Q: What does PET-OMAD-S (machine-learned potential) give for tetragonal Ga2ZnPdSr [I-4m2]?
A: The elastic stiffness coefficient c44 is 25.08 GPa, the Poisson's ratio νH in the Hill approximation is 0.344, the aggregate compressional wave velocity VP is 3.796 km s⁻¹, the transverse sound velocity vt of the polycrystalline aggregate is 1.852 km s⁻¹ and the Debye temperature from elastic constants is 229.4 K.

Q: What does SevenNet-0 (machine-learned potential) give for rhombohedral Pt3Mg2As [R-3m]?
A: The elastic stiffness coefficient c44 is 13.86 GPa, the Poisson's ratio νH in the Hill approximation is 0.427, the aggregate compressional wave velocity VP is 3.805 km s⁻¹, the transverse sound velocity vt of the polycrystalline aggregate is 1.355 km s⁻¹ and the Debye temperature from elastic constants is 176.6 K.

Q: What does LDA+U give for YLiO2 [P63/mmc]?
A: The elastic stiffness coefficient c44 is -0.92 GPa.

Task: estimate the PET-OMAD-S (machine-learned potential) result for rhombohedral YInSc3N5 [R3m].
Answer: elastic stiffness coefficient c44 110.0 GPa, Poisson's ratio νH in the Hill approximation 0.227, aggregate compressional wave velocity VP 7.856 km s⁻¹, transverse sound velocity vt of the polycrystalline aggregate 4.667 km s⁻¹ and Debye temperature from elastic constants 671.4 K

Q: What does MACE-MPA-0 (machine-learned potential) give for tetragonal Co2VTiSb2 [P-4m2]?
A: The elastic stiffness coefficient c44 is 57.99 GPa, the Poisson's ratio νH in the Hill approximation is 0.313, the aggregate compressional wave velocity VP is 5.814 km s⁻¹, the transverse sound velocity vt of the polycrystalline aggregate is 3.032 km s⁻¹ and the Debye temperature from elastic constants is 395.9 K.

Q: What does DFT (PBEsol) give for rhombohedral Mn2SrBa2O8 [R-3m]?
A: The elastic stiffness coefficient c44 is 34.43 GPa, the highest Gamma-point phonon wavenumber of the calculated cell is 860.1 1/cm, the maximum local spin moment is 1.436 μB, the Poisson's ratio νH in the Hill approximation is 0.323, the aggregate compressional wave velocity VP is 4.903 km s⁻¹ and the transverse sound velocity vt of the polycrystalline aggregate is 2.505 km s⁻¹.

Task: estimate the HSE06 hybrid DFT result for rhombohedral ZnCaBr2 [R-3m].
Answer: elastic stiffness coefficient c44 -0.06 GPa

Q: What does DFT (PBEsol) give for tetragonal ordered InAs0.875Sb0.125 [P-4m2]?
A: The elastic stiffness coefficient c44 is 33.21 GPa, the Poisson's ratio νH in the Hill approximation is 0.299, the empirical-model Hv is 3.760 GPa, the aggregate compressional wave velocity VP is 3.937 km s⁻¹, the transverse sound velocity vt of the polycrystalline aggregate is 2.107 km s⁻¹ and the Debye temperature from elastic constants is 228.2 K.

Task: estimate the PET-OMat-S (machine-learned potential) result for trigonal Ru3WN4 [P3m1].
Answer: elastic stiffness coefficient c44 128.7 GPa, Poisson's ratio νH in the Hill approximation 0.305, aggregate compressional wave velocity VP 6.855 km s⁻¹, transverse sound velocity vt of the polycrystalline aggregate 3.632 km s⁻¹ and Debye temperature from elastic constants 541.3 K

Task: estimate the SevenNet-l3i5 (machine-learned potential) result for rhombohedral ZnPtSrBa [R3m].
Answer: elastic stiffness coefficient c44 0.89 GPa, Poisson's ratio νH in the Hill approximation 0.343, aggregate compressional wave velocity VP 1.859 km s⁻¹, transverse sound velocity vt of the polycrystalline aggregate 0.909 km s⁻¹ and Debye temperature from elastic constants 91.03 K

Task: estimate the DFT (PBEsol) result for rhombohedral SnMgPAs [R3m].
Answer: elastic stiffness coefficient c44 15.16 GPa, Poisson's ratio νH in the Hill approximation 0.323, aggregate compressional wave velocity VP 4.426 km s⁻¹, transverse sound velocity vt of the polycrystalline aggregate 2.265 km s⁻¹ and Debye temperature from elastic constants 254.3 K

Q: What does MACE-MPA-0 (machine-learned potential) give for HgSc4As4S [R3m]?
A: The elastic stiffness coefficient c44 is 9.44 GPa, the Poisson's ratio νH in the Hill approximation is 0.412, the aggregate compressional wave velocity VP is 4.029 km s⁻¹, the transverse sound velocity vt of the polycrystalline aggregate is 1.560 km s⁻¹ and the Debye temperature from elastic constants is 171.7 K.

Q: What does DFT (PBEsol) give for WMnNiAl [F-43m]?
A: The elastic stiffness coefficient c44 is 120.0 GPa and the Poisson's ratio νH in the Hill approximation is 0.402.

Task: estimate the MACE-MPA-0 (machine-learned potential) result for PdNiAgIn2 [P3m1].
Answer: elastic stiffness coefficient c44 30.50 GPa, Poisson's ratio νH in the Hill approximation 0.331, aggregate compressional wave velocity VP 3.828 km s⁻¹, transverse sound velocity vt of the polycrystalline aggregate 1.922 km s⁻¹ and Debye temperature from elastic constants 241.5 K

Task: estimate the SevenNet-l3i5 (machine-learned potential) result for tetragonal Ga2NiRuCa [I-4m2].
Answer: elastic stiffness coefficient c44 22.05 GPa, Poisson's ratio νH in the Hill approximation 0.382, aggregate compressional wave velocity VP 4.292 km s⁻¹, transverse sound velocity vt of the polycrystalline aggregate 1.878 km s⁻¹ and Debye temperature from elastic constants 240.2 K

Task: estimate the DFT (PBEsol) result for tetragonal ordered BaMg2PSb0.5As0.5 [I4mm].
Answer: elastic stiffness coefficient c44 -1.98 GPa

Task: estimate the MACE-MPA-0 (machine-learned potential) result for rhombohedral ordered HgS0.6Se0.2Te0.2 [R3m].
Answer: elastic stiffness coefficient c44 11.94 GPa, Poisson's ratio νH in the Hill approximation 0.350, aggregate compressional wave velocity VP 2.869 km s⁻¹, transverse sound velocity vt of the polycrystalline aggregate 1.378 km s⁻¹ and Debye temperature from elastic constants 148.7 K

Task: estimate the PET-OMAD-S (machine-learned potential) result for hexagonal ordered Zr0.5Hf0.5N [P-6m2].
Answer: elastic stiffness coefficient c44 140.1 GPa, Poisson's ratio νH in the Hill approximation 0.239, aggregate compressional wave velocity VP 6.369 km s⁻¹, transverse sound velocity vt of the polycrystalline aggregate 3.731 km s⁻¹ and Debye temperature from elastic constants 545.1 K

Q: What does MACE-MPA-0 (machine-learned potential) give for NbNi4Al5 [P4/mmm]?
A: The elastic stiffness coefficient c44 is 124.0 GPa, the Poisson's ratio νH in the Hill approximation is 0.305, the aggregate compressional wave velocity VP is 6.798 km s⁻¹, the transverse sound velocity vt of the polycrystalline aggregate is 3.602 km s⁻¹ and the Debye temperature from elastic constants is 511.1 K.

Q: What does Stillinger-Weber (force field) give for rhombohedral ordered Cd0.4Hg0.2Zn0.4S [R3m]?
A: The elastic stiffness coefficient c44 is 28.60 GPa, the Poisson's ratio νH in the Hill approximation is 0.306, the aggregate compressional wave velocity VP is 4.873 km s⁻¹, the transverse sound velocity vt of the polycrystalline aggregate is 2.576 km s⁻¹ and the Debye temperature from elastic constants is 302.7 K.

Task: estimate the PET-OMAD-S (machine-learned potential) result for MgAg2SnSe4 [I-42m].
Answer: elastic stiffness coefficient c44 21.22 GPa, Poisson's ratio νH in the Hill approximation 0.369, aggregate compressional wave velocity VP 3.622 km s⁻¹, transverse sound velocity vt of the polycrystalline aggregate 1.652 km s⁻¹ and Debye temperature from elastic constants 185.5 K

Task: estimate the DFT (PBEsol) result for trigonal ordered InP0.5As0.25Sb0.25 [P3m1].
Answer: elastic stiffness coefficient c44 20.94 GPa, Poisson's ratio νH in the Hill approximation 0.305, empirical-model Hv 3.746 GPa, aggregate compressional wave velocity VP 4.098 km s⁻¹, transverse sound velocity vt of the polycrystalline aggregate 2.169 km s⁻¹ and Debye temperature from elastic constants 237.0 K

Q: What does DFT (PBEsol) give for AgCuIn2S4 [I-42m]?
A: The elastic stiffness coefficient c44 is 29.64 GPa, the Poisson's ratio νH in the Hill approximation is 0.363, the aggregate compressional wave velocity VP is 4.462 km s⁻¹, the transverse sound velocity vt of the polycrystalline aggregate is 2.071 km s⁻¹ and the Debye temperature from elastic constants is 247.1 K.

Q: What does HSE06 hybrid DFT give for cubic IrTiTa2 [Fm-3m]?
A: The elastic stiffness coefficient c44 is 64.27 GPa, the Poisson's ratio νH in the Hill approximation is 0.365, the aggregate compressional wave velocity VP is 4.631 km s⁻¹, the transverse sound velocity vt of the polycrystalline aggregate is 2.134 km s⁻¹ and the Debye temperature from elastic constants is 283.6 K.

Task: estimate the BEEF-vdW result for cubic AuCaSrAs [F-43m].
Answer: elastic stiffness coefficient c44 14.74 GPa, Poisson's ratio νH in the Hill approximation 0.267, aggregate compressional wave velocity VP 3.430 km s⁻¹, transverse sound velocity vt of the polycrystalline aggregate 1.933 km s⁻¹ and Debye temperature from elastic constants 214.0 K

Task: estimate the MACE-MPA-0 (machine-learned potential) result for hexagonal Sr2Si3Al [P-6m2].
Answer: elastic stiffness coefficient c44 33.59 GPa, Poisson's ratio νH in the Hill approximation 0.267, aggregate compressional wave velocity VP 5.288 km s⁻¹, transverse sound velocity vt of the polycrystalline aggregate 2.980 km s⁻¹ and Debye temperature from elastic constants 343.0 K

Task: estimate the PET-OMat-S (machine-learned potential) result for tetragonal ZnAgPd2 [P4/mmm].
Answer: elastic stiffness coefficient c44 71.47 GPa, Poisson's ratio νH in the Hill approximation 0.360, aggregate compressional wave velocity VP 4.139 km s⁻¹, transverse sound velocity vt of the polycrystalline aggregate 1.935 km s⁻¹ and Debye temperature from elastic constants 260.1 K

Task: estimate the DFT (PBEsol) result for B1 InP.
Answer: elastic stiffness coefficient c44 27.48 GPa, Poisson's ratio νH in the Hill approximation 0.299, aggregate compressional wave velocity VP 4.815 km s⁻¹, transverse sound velocity vt of the polycrystalline aggregate 2.576 km s⁻¹ and Debye temperature from elastic constants 313.9 K
In experiments on InP (F-43m), the Poisson's ratio is 0.292 (isotropic average of measured elastic constants). In experiments on InP (zincblende, F-43m), the longitudinal speed of sound is 5.13 km/s (300 K), the transverse speed of sound is 3.1 km/s (300 K) and the Debye temperature is 321 K (300 K).

Q: What does MACE-MPA-0 (machine-learned potential) give for trigonal Al3BN2As2 [P3m1]?
A: The elastic stiffness coefficient c44 is 49.89 GPa, the Poisson's ratio νH in the Hill approximation is 0.306, the aggregate compressional wave velocity VP is 6.785 km s⁻¹, the transverse sound velocity vt of the polycrystalline aggregate is 3.585 km s⁻¹ and the Debye temperature from elastic constants is 491.1 K.

Task: estimate the PET-MAD-S 1.6+D3(BJ) (machine-learned potential) result for rhombohedral As2S2Se [R-3m].
Answer: elastic stiffness coefficient c44 19.66 GPa and Poisson's ratio νH in the Hill approximation 0.272

Task: estimate the DFT (PBEsol) result for tetragonal In2CdGeAs4 [I-42m].
Answer: elastic stiffness coefficient c44 36.37 GPa, Poisson's ratio νH in the Hill approximation 0.298, aggregate compressional wave velocity VP 4.107 km s⁻¹, transverse sound velocity vt of the polycrystalline aggregate 2.205 km s⁻¹ and Debye temperature from elastic constants 245.6 K

Q: What does PET-OMAD-S (machine-learned potential) give for hexagonal Ti6Si2As [P-62m]?
A: The elastic stiffness coefficient c44 is 85.72 GPa, the Poisson's ratio νH in the Hill approximation is 0.297, the aggregate compressional wave velocity VP is 6.779 km s⁻¹, the transverse sound velocity vt of the polycrystalline aggregate is 3.641 km s⁻¹ and the Debye temperature from elastic constants is 486.2 K.